Calculated properties

compound; space group; system; functional; remark; result; measured
AsBr2Ca3I; No. 123; -; DFT-PBEsol; -; Debye temperature from elastic constants 260.4 K; -
SbGaO2S; P4mm; -; DFT-PBEsol; -; "m_h* (harmonic average over directions) 0.569 m₀; polycrystalline shear modulus in the Voigt-Reuss-Hill approximation 22.75 GPa; isotropic Young's modulus in the Voigt–Reuss–Hill (VRH) scheme 63.70 GPa; elastic stiffness c11 185.8 GPa; elastic stiffness c12 124.8 GPa"; -
Ge2SSe; No. 26; -; r2SCAN+rVV10; -; average distance from S to its 3 nearest neighbors 2.438 Å; -
Ru-Pt compound RuPt; No. 123; -; optB88-vdW; -; average volume per atom 15 A^3/atom; -
GaAl3P2Bi2; R3m; -1.5% biaxial strain in the (0001) plane; MACE-MPA-0 (machine-learned potential); -; average volume per atom 26 A^3/atom; -
rhombohedral InSe; -; -; TPSSh; -; theoretical minimum vertical band gap 1.031 eV; smallest direct gap 1.35 eV (rhombohedral)
vanadium tantalum oxide (VTaO4); No. 22; -; r2SCAN+rVV10; not the ground state; formation energy from the elements -2.9 eV atom⁻¹; -
magnesium tin bromide (MgSnBr6); No. 148; +3% biaxial strain parallel to (0001), zero out-of-plane strain; DFT-PBEsol; -; "strain energy per atom 6.323 meV/atom; avg. in-plane stress (+ = tension) 1.073 GPa"; -
LaSc5N6; P-3m1; -; PET-MAD-S 1.6 (machine-learned potential); -; lowest zone-center optical phonon frequency (negative if imaginary) 83.56 1/cm; -
AgCd2InS4; I-42m; -; DFT-HSE06; -; average volume per atom 25 A^3/atom; -
Ge7PbSiSn; No. 8; -; BEEF-vdW; -; average volume per atom 27 A^3/atom; -
magnesium cadmium beryllium telluride (Mg2Cd2BeTe5); No. 160; -; DFT-HSE06; -; theoretical E_gap 2.3 eV; -
Ta-Ru-Co compound TaRuCo; No. 194; ε_[0001] = -1.5%, uniaxial; MS2; -; theoretical E_gap 0.0 eV; -
Y-Rh-Sn compound YRh2Sn; No. 139; -; r2SCAN+rVV10; -; formation energy from the elements -0.9 eV atom⁻¹; -
Ge4SSeTe2; R-3m; -; DFT-PBEsol; -; "elastic stiffness c44 67.93 GPa; polycrystalline Poisson's ratio ν (Hill average) 0.201; v_L (polycrystal) 4.547 km/s; polycrystalline shear wave velocity 2.783 km/s; Debye temperature from elastic constants 322.2 K"; -
strontium calcium oxide (Sr2CaO3); No. 164; (0001) biaxial strain, ε = +1%; GW (G₀W₀@HSE06); -; theoretical minimum vertical band gap 5.960 eV; -
ScFBrI; R3m; -; rVV10; -; "elastic stiffness c33 38.04 GPa; elastic stiffness c44 6.72 GPa; polycrystalline Poisson's ratio ν (Hill average) 0.332"; -
zinc-blende CdS; F-43m; -0.5% biaxial strain in the (110) plane; r2SCAN-L; -; average volume per atom 25 A^3/atom; unstrained CdS (F-43m): volume 24.81 Å³/atom (diffraction)
Mo2Se2Te4W; No. 187; (0001) biaxial strain, ε = -4.5%; DFT-HSE06; -; theoretical E_gap 0.8 eV; -
Ca4S7SeSi2; No. 6; -; r2SCANh; -; theoretical E_gap 3.9 eV; -
Ta-Co-Rh compound Ta3Co3Rh2; No. 38; -; HISS; -; theoretical E_gap 0.0 eV; -
La-Zr-Ga compound LaZr2Ga2; No. 139; -; LAK; -; DOS within ~0.2 eV of E_F 1.203 states/eV per atom; -
Nb-Fe-Ni-In compound NbFeNiIn; No. 44; -; DFT-PBEsol; -; theoretical E_gap 0.0 eV; -
NiCo2SiGe; P-6m2; at 6 GPa; revTPSS; -; theoretical E_gap 0.0 eV; -
scandium hafnium phosphide (ScHfP2); No. 141; -; DFT-PBEsol; -; theoretical E_gap 0.0 eV; -
Fe-Ga-Pb compound Fe3GaPb2; No. 191; -; HSE12; -; magnetization M 0.0 μB/atom; -
La-Mg-Al compound LaMg6Al2; No. 123; -; DFT-r2SCAN; -; average volume per atom 23 A^3/atom; -
lithium lanthanum gallium oxide (Li2LaGaO4); No. 121; -; r2SCAN+D3(BJ)-ATM; without LO-TO splitting; highest Γ-point phonon frequency 632 1/cm; -
Ru4Zn2GaGe; P4/mmm; -; DFT-r2SCAN; -; resistivity ρ at 300 K 15 μΩ cm; -
Ag2ClHO; No. 99; -; optB88-vdW; -; average volume per atom 15 A^3/atom; -
Ba-Pt-Cu compound Ba2PtCu; No. 38; -; AM05; -; formation energy from the elements -0.3 eV atom⁻¹; -
C2Ge2Si3Sn; No. 25; -; DFT-HSE06; -; DOS within ~0.2 eV of E_F 0.188 states/eV per atom; -